First-principles data

| Compound | Symmetry | System | Functional | Remark | Result | experimental value |
|---|---|---|---|---|---|---|
| Cd$_5$Hg$_2$S$_6$Te | R3m, No. 160 | - | PET-OMat-S (machine-learned potential) | - | volume 27.7 Å³/atom | - |
| Ta$_2$S$_5$ | Cmmm, No. 65 | - | PBEsol | - | density of states within about 0.2 eV of the Fermi level 0.534 states/eV per atom | - |
| ordered Zr$_{1.5}$Ti$_{1.5}$C$_2$ | P3m1, No. 156 | - | PBE | doubtful | density of states within about 0.2 eV of the Fermi level 0.252 states/eV per atom | - |
| WZn$_4$O$_7$ | F$\bar{4}$3m, No. 216 | - | PET-MAD-S 1.6 (machine-learned potential) | - | longitudinal speed of sound in a polycrystal 5.812 km/s; transverse speed of sound in a polycrystal 2.444 km/s; elastic Debye temperature 350.6 K | - |
| ordered FeSe$_{0.5}$Te$_{0.5}$ | P4mm, No. 99 | - | LDA | - | volume 18.6 Å³/atom | - |
| SiAs$_2$CSe$_5$ | P3m1, No. 156 | - | LDA | doubtful | density of states within about 0.2 eV of the Fermi level 0.248 states/eV per atom | - |
| AlNbO$_4$ (aluminum niobate) | Cmmm, No. 65 | - | LDA | - | bulk modulus 239 GPa | - |
| Sn$_3$TaSe$_8$ | P2/m, No. 10 | +1% biaxial strain in the (010) plane, other dimensions held | LDA | - | density of states within about 0.4 eV of the Fermi level 0.238 states/eV per atom | - |
| rutile magnesium fluoride | - | at 5 GPa | PBEsol | - | volume 10.4 Å³/atom | MgF2 (P42/mnm) at ambient pressure: volume = 10.73 Å³/atom (diffraction) |
| ordered RuGe$_{0.25}$Si$_{0.75}$ | R3, No. 146 | - | PET-OMat-S (machine-learned potential) | - | formation energy -0.51 eV/atom | - |
| ScTiO3 | R-3c | - | PBEsol | - | volume 10.7 Å³/atom | - |
| AuNiPdSn | P3m1 | - | PBEsol | - | lattice constant a 3.990 Å; lattice constant c 5.132 Å; density 11.28 g/cm³; mean distance to the nearest neighbour 2.507 Å; shortest distance from Au to its first shell of neighbours 2.532 Å; longest distance from Au to its first shell of neighbours 2.835 Å | - |
| CoCl$_2$ (cobalt chloride) | - | free-standing 2D crystal, +4% uniaxial strain along a shortest lattice vector | r2SCAN | - | largest spin moment on one atom 2.636 μB | - |
| Ge5Si | P3m1 | +2.25% biaxial strain in the (11-20) plane | GFN1-xTB (tight binding) | - | volume 24.7 Å³/atom | - |
| CdZnO2 | P3m1 | - | HSE06 | - | calculated band gap 1.47 eV | - |
| NbLi$_3$S$_4$ | P$\bar{4}$3m, No. 215 | - | PBE | without LO-TO splitting | highest zone-center phonon frequency 472 cm-1 | - |
| ordered In$_{0.5}$Sc$_{0.5}$N | P3m1, No. 156 | -1% uniaxial strain along [1-100] | PBEsol | - | mean electron effective mass 0.20 m_e | - |
| Pb$_2$ZrTiO$_6$ (PZT 50/50) | P4mm, No. 99 | +0.8% biaxial strain in the (001) plane | PBEsol | - | hole mass (harmonic mean over directions) 0.523 m_e; energy relative to the unstrained cell 0.908 meV/atom; mean in-plane stress, positive in tension 1.485 GPa | - |
| Ni$_2$CoFe | R$\bar{3}$m, No. 166 | - | EAM (force field) | without LO-TO splitting | highest zone-center phonon frequency 308 cm-1 | - |
| ordered Zr$_{0.5}$Ti$_{0.5}$N | R$\bar{3}$m, No. 166 | at 20 GPa | PBEsol | - | calculated band gap 0.00 eV | - |
| HfSi$_2$C$_3$ | I$\bar{4}$m2, No. 119 | - | r2SCAN | - | formation energy -0.18 eV/atom | - |
| ordered Ta$_{0.5}$Nb$_{0.5}$Mo$_2$ | F$\bar{4}$3m, No. 216 | - | PBEsol | - | volume 16.7 Å³/atom | - |
| Be (beryllium) | P6$_3$/mmc, No. 194 | +1.6% biaxial strain in the (0001) plane | PET-MAD-S 1.6 (machine-learned potential) | without LO-TO splitting | highest zone-center phonon frequency 657 cm-1 | - |
| Ta6AlSiC4 | P-6m2 | - | PET-OMat-S (machine-learned potential) | - | volume 13.2 Å³/atom | - |